crystal, space group, system, functional, result, observed
orthorhombic CaZrO3, Pnma, -1.6% uniaxial strain along [010], r²SCAN, unit-cell edge length a 5.798 angstrom; lattice parameter b 7.894 angstrom; lattice parameter c 5.611 angstrom; density 4.637 g/cm³; nearest-neighbor distance averaged over all atoms 2.139 angstrom; minimum first-shell coordination distance d_min of O 2.083 angstrom, "CaZrO3 (Pnma): a = 5.759, b = 8.007, c = 5.583 Å (diffraction, on the paper's own axes); unstrained CaZrO3 (perovskite type, Pnma): density 4.621 g/cm³ (X-ray cell volume)"
C2CdN2Se2, No. 14, -, RS-DDH+SOC, computed electronic band gap 4.40 eV, -